## Mo₃Ni₂ (C2/m, No. 12)
SevenNet-l3i5 (machine-learned potential) results
V/N: 14 Å3/atom

## Ba2Sr2Ag (P4/mmm), on the lattice of Ba2Sr2Cu
LDA results
average DOS within approximately ±0.2 eV of the Fermi level: 1.028 states/eV per atom

## NiCu2Si (I4/mmm)
MACE-MPA-0 (machine-learned potential) results
V/N: 11 Å3/atom

## AgZr₆Al (P4/mmm, No. 123)
BEEF-vdW results
calculated band gap: 0.0 eV

## Ge₅C (P2₁, No. 4), uniaxial strain ∥ [010]: +3%
PBEsol results
min. optical phonon freq. at Γ (imag. as negative): 47.24 cm^-1

## K₂Li₂ZrSe₄ (C222, No. 21)
r²SCAN+D3(BJ)-ATM results
effective mass of electrons: 1.17 m_0

## HfPt₂O₆ (P3̄1m, No. 162)
PBEsol results
calculated smallest valence-to-conduction band gap at the same k-point: 1.617 eV

## MgY₂Cu (P4mm, No. 99), in the unit cell of MgY₂Ag
LDA+SOC results
magnetization M: 0.0 μB per atom

## ZnIn₂HfO₆ (R3, No. 146)
LDA results
remark: doubtful: it includes the strain energy of another functional's geometry
E_form: -2.4 eV atom⁻¹

## Fe₂NiSn (F4̄3m, No. 216)
optB88-vdW results
E_form: 0.0 eV atom⁻¹

## rock-salt ZrC (Fm-3m)
CHGNet 0.3.0 (machine-learned potential) results
V/N: 13 Å3/atom
lab value: volume = 12.98 Å³/atom (298 K, diffraction)

## orthorhombic Sb2Se3 (Pnma), -2% biaxial strain in the (010) plane
HSE06+D3 results
unit cell dimension a: 11.82 Å
b-axis length: 3.997 Å
cell parameter along the c axis: 11.32 Å
density: 5.967 g cm⁻³
average nearest-neighbour interatomic distance: 2.631 Å
min. Se–1NN distance: 2.586 Å
lab value: Sb2Se3 (Pnma): a = 11.68, b = 3.98, c = 11.58 Å (diffraction, on the paper's own axes); unstrained Sb2Se3 (orthorhombic, Pnma): density = 5.84 g/cm³

## Mg5S4Te (I-4m2)
PBEsol results
Debye temperature from elastic constants: 286.4 K

## Ba₂Zn₄AlGaIn₂ (Amm2, No. 38)
BEEF-vdW results
E_form: -0.3 eV atom⁻¹

## Mg₂Al₂Se₃Te₂ (P3̄m1, No. 164)
SCAN results
effective mass of electrons: 0.32 m_0

## CsRb2P (Fm-3m), on the lattice of CsRb2As
SG4 results
min. optical phonon freq. at Γ (imag. as negative): 46.23 cm^-1

## Hf4TiS6Se4 (P3m1)
HSE06+D3(BJ) results
calculated smallest valence-to-conduction band gap at the same k-point: 1.018 eV
hole conductivity effective mass (directional harmonic mean): 0.256 m_0

## RbSrMgIn (F4̄3m, No. 216)
PET-OMat-S (machine-learned potential) results
remark: without LO-TO splitting
maximum zone-center phonon frequency (no LO-TO splitting): 123 cm^-1

## CsKHfF₆ (P312, No. 149)
MS-PBEl results
E_form: -3.4 eV atom⁻¹

## Ti₅Ir₃ (P4/mmm, No. 123)
MACE-MPA-0 (machine-learned potential) results
min. optical phonon freq. at Γ (imag. as negative): 62.21 cm^-1

## zinc-blende GaSb (F-43m)
PBEsol results
mean κ_lat (T = 300 K): 32.15 W/m·K
isotropic average of the lattice thermal conductivity tensor at 300 K in the absence of isotopic disorder: 33.02 W/m·K
lab value: thermal conductivity = 0.35 W/(cm K), or 35 W/(m K) (cubic, 298 K)

## SiBr₂Cl (C2/m, No. 12), 1.5 GPa
GW (G0W0@HSE06) results
calculated smallest valence-to-conduction band gap at the same k-point: 7.099 eV

## SrMgZn₂Ge₂ (P3̄m1, No. 164), -2.4% (0001) biaxial strain
PBEsol results
average DOS within approximately ±0.2 eV of the Fermi level: 0.162 states/eV per atom
E_strained − E_unstrained: 11.14 meV per atom
⟨σ∥⟩ (tension positive): -3.636 GPa

## BaSr₂S₃ (P3̄m1, No. 164)
r²SCAN results
E_form: -2.5 eV atom⁻¹

## Mg₂NiAg (P4/mmm, No. 123)
r²SCAN results
average DOS within approximately ±0.2 eV of the Fermi level: 0.443 states/eV per atom
mean magnitude of the group velocity on the Fermi surface: 6.789 10⁵ m/s

## Ti₅Ir (Cmmm, No. 65)
r²SCAN results
V/N: 16 Å3/atom

## Mg₄AgAl (I422, No. 97)
SCAN results
average DOS within approximately ±0.2 eV of the Fermi level: 0.350 states/eV per atom

## AgMg2AlS4 (I-42m)
r²SCAN results
hole conductivity effective mass (directional harmonic mean): 1.762 m_0

## Ga₄As₃Bi (Amm2, No. 38)
r²SCAN results
V/N: 25 Å3/atom

## ordered Ta₀.₂₅Nb₀.₇₅ (P4/nmm, No. 129)
HSE06 results
E_form: 0.0 eV atom⁻¹

## CaNiZn₄ (P6̄m2, No. 187), in the unit cell of CaNiCu₄
BLYP results
average DOS within approximately ±0.2 eV of the Fermi level: 0.504 states/eV per atom

## 1T-MnSe₂
HSE06 results
magnetization M: 1.0 μB per atom
lab value: MnSe2 (P-3m1): saturation moment per atom = 1.3 μB (monolayer, film, approximate, MBE-grown on GaSe-seeded GaAs)